Calculated properties

Formula, Symmetry, Case, Method, Remark, Result, measured
xanthoconite (silver thioarsenite), -, "-3% uniaxial strain along [001], other dimensions held", r2SCAN, -, ⟨d_NN⟩ 2.354 angstrom; minimum distance from Ag to its nearest neighbors 2.447 angstrom; maximum distance from Ag to its first-shell neighbors 2.572 angstrom, -
CrMnO4, Cmmm, at 10 GPa, PBEsol, -, cell length a 6.124 angstrom; b lattice parameter 6.127 angstrom; unit-cell edge length c 2.825 angstrom; mass per unit volume 5.356 g cm⁻³; ⟨d_NN⟩ 1.855 angstrom; minimum distance from O to its nearest neighbors 1.853 angstrom, -
LaIr3Si2, P6/mmm, -1% biaxial strain in the (0001) plane, PBE, doubtful, electronic DOS in a window of about ±0.2 eV centered on the Fermi energy 0.335 states/eV per atom, -
Sn2HfRuO6, P4/mmm, at 16 GPa, PBEsol, -, cell length a 3.902 angstrom; unit-cell edge length c 7.835 angstrom; mass per unit volume 8.532 g cm⁻³; ⟨d_NN⟩ 2.095 angstrom; minimum distance from Ru to its nearest neighbors 1.912 angstrom; maximum distance from Ru to its first-shell neighbors 1.951 angstrom, -
AlFeBi2O6, I4/m, -, LAK, -, net magnetization 0.10 μB/atom, -
Pb6C5Ge, P3m1, -, PBE, -, electronic DOS in a window of about ±0.4 eV centered on the Fermi energy 0.178 states/eV per atom, -
Cd3PbTe4, R3m, -, optB88-vdW, -, formation energy from the elements -0.44 eV/atom, -
GeSi2, C2/m, +1.2% uniaxial strain along [100], GFN1-xTB (tight binding), -, lowest q = 0 optical phonon frequency ν_opt (minus sign if imaginary) 87.75 cm^-1, -
molybdenum (Mo), Im-3m, -, PBEsol, -, electronic DOS in a window of about ±0.2 eV centered on the Fermi energy 0.599 states/eV per atom; average band velocity magnitude at E_F 8.184 10⁵ m/s; shear modulus (VRH average) 126.2 GPa; polycrystalline Young's modulus (Hill) 329.3 GPa; elastic modulus C11 501.6 GPa; elastic modulus C12 170.8 GPa, "shear modulus 125.6 GPa, Young's modulus 324 GPa (bcc), C11 450 GPa (bcc), C12 176 GPa (bcc, single crystal, 298 K)"
InAlSc4N6, Pm, -, PBEsol, -, cell length a 5.417 angstrom; b lattice parameter 3.150 angstrom; unit-cell edge length c 7.699 angstrom; mass per unit volume 5.127 g cm⁻³; ⟨d_NN⟩ 2.185 angstrom; conventional unit-cell parameter β 90.53 deg, -
silicon carbide (SiC), P-6m2, -, r2SCAN, -, electronic DOS in a window of about ±0.2 eV centered on the Fermi energy 0.258 states/eV per atom; average band velocity magnitude at E_F 11.47 10⁵ m/s; ΔE (vs. P3m1 phase) 1478 meV atom⁻¹, -
Sn2AuLi, P-3m1, -1% uniaxial strain along [0001], TPSS, -, volume per atom 22.5 Å^3/atom, -
potassium magnesium fluoride fluoroperovskite, -, -, RPBE, without LO-TO splitting, top zone-centre optical mode 378 cm^-1, "highest zone-centre phonon 498 cm⁻¹ (cubic perovskite, highest of three infrared-active f1u modes, infrared absorption)"
strontium peroxide (SrO2), I4/mmm, -, PET-OMAD-S (machine-learned potential), -, volume per atom 13.6 Å^3/atom, volume 13.76 Å³/atom (diffraction)
tetragonal SiS2, I-42d, -, PET-OMat-S+D3(BJ) (machine-learned potential), -, volume per atom 21.3 Å^3/atom, volume 21.34 Å³/atom (diffraction)
Si2CO6, C2, -, PBEsol, -, lowest q = 0 optical phonon frequency ν_opt (minus sign if imaginary) 128.0 cm^-1, -